Crystal; Symmetry; System; experimental value; Method; Remark; Mean atomic volume [Å³ per atom]
hafnium telluride (HfTe); P4/nmm; +1.2% biaxial strain parallel to (001); -; HSE06+D3(BJ); doubtful: it relaxed to a cell whose proportions differ from the given one's by over 8%; 22.3
cadmium copper titanium selenide (CdCuTiSe4); I-4; -; -; DFT-r2SCAN; -; 26.1
lanthanum copper hafnium sulfide (La3CuHfS7); P6_3; -; -; PET-OMat-S (machine-learned potential); doubtful: it relaxed to a cell whose proportions differ from the given one's by over 8%; 24.0
PbO; F-43m; -; PbO (P4/nmm): volume = 19.83 Å³/atom (295 K, diffraction); DFT (LDA); -; 20.9
cinnabar-type HgO; -; -; HgO (Imm2): volume = 16.13 Å³/atom (diffraction); r2SCAN+D3(BJ); doubtful: two programs disagree under rev-vdW-DF2; 16.2
calcium manganese zinc fluoride (CaMnZnF6); P312; -; -; DFT-r2SCAN; -; 13.5
neptunium iron silicide (NpFe2Si2); I4/mmm; -; -; PET-OMat-S (machine-learned potential); -; 14.7
rubidium gallium hafnium oxide (RbGaHf2O6); P4/mmm; pressure: 2.5 GPa; -; PET-MAD-S 1.6 (machine-learned potential); -; 14.3